crystal	space group	functional	remark	result	experiment
Na$_3$GdI$_3$Br$_3$	R3, #146	HSE06 hybrid DFT	-	computed least direct gap 4.44 eV	-
Ba$_2$PI	R-3m, #166	HSEsol	-	computed least direct gap 1.83 eV; density 4.59 g/cm³; energy above competing phases -81 meV/atom	density = 4.48 g/cm³ (anti-α-NaFeO2 type)
Ag2BeSnS4	I-4	HSE06 hybrid DFT	-	computed least direct gap 2.14 eV; density 4.60 g/cm³; energy above competing phases 1 meV/atom	-
calcium-ferrite-type CaGa$_2$O$_4$	-	HSE06 hybrid DFT	-	computed least direct gap 5.18 eV	-
CaAl$_2$As$_2$	R-3m, #166	r2SCAN meta-GGA	-	computed least direct gap 1.45 eV	-
BiSnO$_2$Cl	I4mm, #107	HSE06 hybrid DFT	-	computed least direct gap 2.48 eV	-
Sr$_2$AuSb	Fm-3m, #225	HSE06 hybrid DFT	-	computed least direct gap 0.97 eV; computed band gap with spin-orbit coupling 0.73 eV	-
CdAlSbS	I2$_1$2$_1$2$_1$, #24	HSE06 hybrid DFT	-	computed least direct gap 1.62 eV; computed band gap with spin-orbit coupling 1.36 eV; density 4.52 g/cm³; energy above competing phases 64 meV/atom	-
Ba$_7$Sr$_5$Mo$_4$N$_{16}$	P2$_1$, #4	HSE06 hybrid DFT	-	computed least direct gap 3.09 eV	-
LaP3O9	C2221	HSE06 hybrid DFT	-	computed least direct gap 7.53 eV; computed band gap with spin-orbit coupling 7.53 eV; density 3.40 g/cm³; energy above competing phases -14 meV/atom	LaP3O9 (amorphous): density = 3.26 g/cm³ (melt-quenched glass)
Ho$_2$V$_2$O$_7$ pyrochlore	-	HSE06 hybrid DFT	4f levels left out	computed least direct gap 2.35 eV	-
Sr$_2$OTe	P4/nmm, #129	HSE06 hybrid DFT	-	computed least direct gap 2.84 eV; computed band gap with spin-orbit coupling 2.62 eV	-
InPS$_4$	I-4, #82	HSE06 hybrid DFT	-	computed least direct gap 3.60 eV; computed band gap with spin-orbit coupling 3.46 eV	band gap = 3.44 eV
Ag$_2$Al$_2$SeS$_3$	C2, #5	HSE06 hybrid DFT	-	computed least direct gap 2.90 eV; computed band gap with spin-orbit coupling 2.88 eV; density 4.16 g/cm³; energy above competing phases 4 meV/atom	-
Hf$_2$TiO$_6$	P4$_2$/mnm, #136	r2SCAN meta-GGA	-	computed least direct gap 3.07 eV	-
wurtzite ZnTe	P63mc	HSE06 hybrid DFT	-	computed least direct gap 2.26 eV; computed band gap with spin-orbit coupling 1.95 eV	ZnTe (P63mc): band gap = 2.3 eV (nanostructure, micro-photoluminescence of single nanowires at room temperature)
NdBiO$_2$Cl$_2$	P4mm, #99	HSE06 hybrid DFT	4f levels left out	computed least direct gap 3.92 eV	-
Bi$_{11}$GaF$_{36}$	C2, #5	r²SCAN0	-	computed least direct gap 7.56 eV; density 8.21 g/cm³; energy above competing phases 33 meV/atom	-
alpha-cobalt(II) pyrophosphate	-	r²SCAN+U	-	computed least direct gap 3.53 eV	-
ZnAl$_2$GeN$_4$	I-42m, #121	HSE06 hybrid DFT	-	computed least direct gap 4.20 eV; computed band gap with spin-orbit coupling 4.19 eV	-
Y6RuO12	R-3	HSE06 hybrid DFT	-	computed least direct gap 1.08 eV	-
chalcopyrite ZnSiAs2	I-42d	HSE06+D3	-	computed least direct gap 1.70 eV; density 4.86 g/cm³; energy above competing phases -101 meV/atom	smallest direct gap = 2.13 eV (chalcopyrite, 298 K), density = 4.69 g/cm³ (298 K, pycnometry)
Dy$_6$MoO$_{12}$	R-3, #148	HSE06 hybrid DFT	4f levels left out	computed least direct gap 3.80 eV	-
LaNb$_7$O$_{12}$	P2$_1$/c, #14	HSE06 hybrid DFT	-	computed least direct gap 1.24 eV; computed band gap with spin-orbit coupling 1.24 eV; density 6.60 g/cm³; energy above competing phases 1 meV/atom	-